| formula | space group | case | theory | remark | result | measured |
|---|---|---|---|---|---|---|
| Pb₂ZrNbO₆ | P4/mmm | - | MACE-MPA-0 (machine-learned potential) | - | V/N 14.4 A^3/atom | - |
| TaNbVSi₆ | P2 | - | DFT (PBE) | doubtful: the k-mesh, or the interpolation on it, may be too coarse | near-Fermi-level density of states (DOS, window half-width ≈ 0.2 eV) 0.435 states/eV per atom | - |
| W₂MoO₉ | Cmmm | +2% (001) biaxial strain | WC | - | calculated electronic band gap 0.22 eV | - |
| rock salt HfN | Fm3̄m | - | DFT (PBE) | - | lattice parameter a 4.542 Å; density ρ 13.64 g/cc; average nearest-neighbour interatomic distance 2.271 Å | a = 4.52 Å (fcc), density 13.8 g/cm³ |
| HfZr₃O₈ | Pm | -2.4% (001) biaxial strain | DFT (PBEsol) | - | V/N 11.4 A^3/atom | - |
| Pb₂BiTaO₆ | Amm2 | +0.8% (001) biaxial strain | SevenNet-0 (machine-learned potential) | - | energy relative to the unstrained structure 0.758 meV/atom; average in-plane stress (tensile positive) 0.852 GPa | - |
| HfSiO₄ | C2/c | - | DFT (PBEsol) | - | density ρ 4.034 g/cc; average nearest-neighbour interatomic distance 1.725 Å; lattice parameter a 5.367 Å; unit-cell edge length b 16.64 Å; unit cell dimension c 5.421 Å; lattice angle β of the conventional cell 113.0 degrees | HfSiO4 (tetragonal, I41/amd): density 7 g/cm³ (298 K) |
| Cd₃Ge | Fm3̄m | - | DFT (PBEsol) | - | calculated electronic band gap 0.00 eV | - |
| Na₅InSe₂S₂ | P2₁ | +1% axial strain in the [001] direction | DFT (PBEsol) | - | maximum first-shell Na–neighbour separation r_max 3.723 Å; average transverse strain -0.385 % | - |
| Ca₂RhO₄ | Cmce | - | optB88-vdW | - | near-Fermi-level density of states (DOS, window half-width ≈ 0.4 eV) 0.539 states/eV per atom; DOS spin polarization near EF -20.87 %; maximum atom-resolved spin moment 0.474 μ_B | - |
| InAl2As3 | P3m1 | -3% biaxial strain in the (0001) plane | MACE-MPA-0 (machine-learned potential) | - | energy relative to the unstrained structure 20.90 meV/atom; average in-plane stress (tensile positive) -4.623 GPa | - |
| Mn6RuPtN2 | P4/mmm | +0.75% biaxial strain in the (001) plane | DFT (PBEsol) | doubtful | near-Fermi-level density of states (DOS, window half-width ≈ 0.2 eV) 0.841 states/eV per atom; DOS spin polarization near EF 24.09 %; maximum atom-resolved spin moment 3.084 μ_B; energy relative to the unstrained structure 0.857 meV/atom; average in-plane stress (tensile positive) 2.430 GPa | - |
| MoSTe | P3m1 | +1% (0001) biaxial strain | rVV10 | - | energy relative to the unstrained structure 2.555 meV/atom; average in-plane stress (tensile positive) 1.810 GPa | - |
| PdPtCu₆ | Fm3̄m | - | DFT (PBE) | - | formation energy -0.12 eV per atom | - |
| beta-quartz SiO₂ | - | -4.5% axial strain in the [11̄00] direction | DFT (PBEsol) | doubtful | directional harmonic mean hole mass ⟨1/mh*⟩⁻¹ 2.323 m_e | - |
| In₄Te₂SeS | Pm | - | MACE-MPA-0+D3(BJ) (machine-learned potential) | - | G_VRH 11.69 GPa; E_Hill 29.93 GPa; Hill-averaged Poisson ratio 0.281 | - |
| Ruddlesden-Popper Sr₂ZrO₄ | - | under 4 GPa | revPBE | - | calculated minimum vertical band gap 3.384 eV | - |
| Al₃AsSb₂ | Cm | - | SCAN | doubtful: it includes the strain energy of another functional's geometry | formation energy -0.31 eV per atom | - |
| In₂GaP₃ | Cmc2₁ | - | DFT-LDA | - | directional harmonic mean hole mass ⟨1/mh*⟩⁻¹ 0.136 m_e | - |
| InB₂N₃ | Cmcm | - | rev-vdW-DF2 | - | calculated electronic band gap 0.43 eV | - |
| SnSi₄C₅ | R3m | -0.8% axial strain in the [0001] direction | MACE-MPA-0 (machine-learned potential) | - | V/N 11.6 A^3/atom | - |
| Cu₂ZnSnO₄ | P3̄m1 | - | DFT (PBE) | - | formation energy -0.81 eV per atom | - |
| ZrSnO₄ | Pnc2 | - | rSCAN | - | V/N 12.2 A^3/atom | - |
| BaGa₂ZrO₆ | P4/mmm | - | PET-OMat-S (machine-learned potential) | - | wavenumber of the lowest-lying optical phonon at the Brillouin zone centre (negative if imaginary) -283.9 cm⁻¹ | - |
| W2GeSi | P-6m2 | - | revPBE | - | calculated electronic band gap 0.00 eV | - |
| Ti₆AlBSb | P6̄ | - | DFT (PBEsol) | - | V/N 15.7 A^3/atom | - |
| Co3TeO6 | R3 | - | DFT (PBEsol) | not the ground state | V/N 10.5 A^3/atom | Co3TeO6 (C2/c): volume 11.28 Å³/atom (292 K, diffraction) |
| cubic EuTiO₃ | - | +1.5% (001) biaxial strain | DFT (PBEsol) | - | magnetic moment per atom 1.37 μB per atom | unstrained EuTiO3 (perovskite, slightly tetragonal at low temperature, I4/mcm): saturation moment per atom 1.346 μB (powder, SQUID magnetometry) |
| Nb₄S₃Se₅ | P3m1 | - | GFN1-xTB (tight binding) | - | V/N 16.7 A^3/atom | - |
| CuAlO₂ | P4mm | - | MACE-MPA-0 (machine-learned potential) | - | wavenumber of the lowest-lying optical phonon at the Brillouin zone centre (negative if imaginary) -262.5 cm⁻¹ | - |
| rutile NiF₂ | P4₂/mnm | +1.6% axial strain in the [110] direction | mBJ | - | magnetic moment per atom 0.00 μB per atom | - |
| Li₄NiHg₂Sn | R3m | -0.8% axial strain in the [0001] direction | DFT (PBEsol) | - | V/N 16.0 A^3/atom | - |